| Formula | Space group | Case | Method | Remark | Result | expt. |
|---|---|---|---|---|---|---|
| CaCd$_{2}$P$_{2}$ | P$\bar{3}$m1 | - | PBE0@PBE | - | calculated E$_{g}$ 2.20 eV | band gap 1.58 eV (powder, photoluminescence) |
| MnFe$_{3}$Co$_{2}$Ni$_{10}$ | Pmm2 | distant pair | DFT (LDA) | - | D(E) averaged from about 0.4 eV below to about 0.4 eV above E$_{F}$ 1.059 states/eV per atom; degree of spin polarisation around E$_{F}$ -24.85 %; total spin magnetic moment of the cell 19.48 Bohr magnetons; maximum site-projected spin moment 2.734 Bohr magnetons | - |
| ZrOS | P2$_{1}$3 | - | DFT (LDA) | - | lattice constant a 5.618 Å | a = 5.7 Å (cubic) |
| In$_{2}$BiTe$_{3}$ | P$\bar{3}$m1 | - | DFT (PBEsol) | - | bulk modulus B 43 GPa | - |
| rutile HfO$_{2}$(100) surface | - | slab thickness = 12.0 Å | DFT (LDA) | doubtful: it includes the strain energy of another functional's geometry | surface formation energy 1.63 J/m2 | - |
| NbWS$_{4}$ | Cm | atomically thin sheet, number of layers: 1 | PBE+D3(BJ) | - | E$_{f}$ -0.95 eV per atom | - |
| Au3Cu5Sn8 | P2/m | Pb substituting for Sn (site 3 of 4), 1 in 16 | DFT (PBEsol) | - | substitutional energy 0.43 eV | - |
| h-TiAl$_{2}$(100) surface | - | slab thickness = 3.9 Å | DFT (PBE) | - | vacuum work function 4.16 eV | - |
| SiGe(100) surface | Pmma | 3.9-Å-thick slab passivated with hydrogen | DFT (PBE) | doubtful: it includes the strain energy of another functional's geometry | excess energy per unit surface area vs. the bulk and free H$_{2}$ molecules 0.181 J/m2 | - |
| diamond (C) | - | (110) surface plane, 20.1-Å-thick slab passivated with hydrogen | HSE06@PBE | - | ionization potential (IP) 3.50 eV | - |
| Hg2SSe | Pmc21 | - | Stillinger-Weber (force field) | - | volume per atom 26.6 Å³ per atom | - |
| Ga$_{2}$O$_{3}$ | - | (100)-oriented slab, thickness t ≈ 12 Å | rSCAN | - | electron affinity (EA) 4.58 eV | - |
| wurtzite InN | P6$_{3}$mc | neutral nitrogen vacancy (V$_\text{N}$), 36-atom cell, In-rich growth conditions | DFT (r2SCAN) | - | E$_{f}$ 1.63 eV | - |
| Si2GeSn | P3m1 | (11-20) surface, 4.1 Å film, hydrogen-capped | DFT (LDA) | - | ionization potential (IP) 5.45 eV | - |
| scheelite-type HfGeO$_{4}$ | - | - | DFT (LDA) | doubtful: it includes the strain energy of another functional's geometry | E$_{f}$ -2.99 eV per atom | - |
| CdCl2-type CoCl$_{2}$ | R$\bar{3}$m | atomically thin sheet, 2-layer | HSE03 | - | magnetic moment 1.00 Bohr magnetons per atom | - |
| TiS$_{3}$ | P2$_{1}$/m | - | PBE+D3(BJ) | - | volume per atom 17.8 Å³ per atom | volume 18.12 Å³/atom (293 K, diffraction) |
| orthorhombic GeSe | - | atomically thin sheet, number of layers: 1 | HSE06@PBE | - | calculated smallest valence-to-conduction band gap at the same k-point 1.519 eV | GeSe (Pnma): smallest direct gap 1.52 eV (nanostructure, 4 layers, diffuse reflectance) |
| CaHg | Cmmm | Ga substituting for Hg, under +1% of biaxial strain in the (110) plane, 1 in 16 | DFT (PBEsol) | - | D(E) averaged from about 0.4 eV below to about 0.4 eV above E$_{F}$ 0.600 states/eV per atom | - |
| MgLi$_{2}$In | I4/mmm | - | DFT (PBEsol) | - | calculated E$_{g}$ 0.00 eV | - |
| 3R-InSe | - | atomically thin sheet, 2-layer | PBE+D3 | - | calculated E$_{g}$ 1.02 eV | InSe (gamma, layered, R3m): optical gap 1.9 eV (few layers, 2 layers, photoluminescence) |
| Sc$_{5}$AlN$_{6}$(100) surface | C2/m | slab thickness = 6.7 Å | DFT (LDA) | - | calculated smallest valence-to-conduction band gap at the same k-point 0.366 eV | - |
| MoTaS4 | P-6m2 | - | rev-vdW-DF2 | - | D(E) averaged from about 0.4 eV below to about 0.4 eV above E$_{F}$ 0.334 states/eV per atom | - |
| PbSnSb2 | R3m | (11-20) surface, 6.2 Å film | DFT (LDA) | doubtful | D(E) averaged from about 0.2 eV below to about 0.2 eV above E$_{F}$ 0.485 states/eV per atom | - |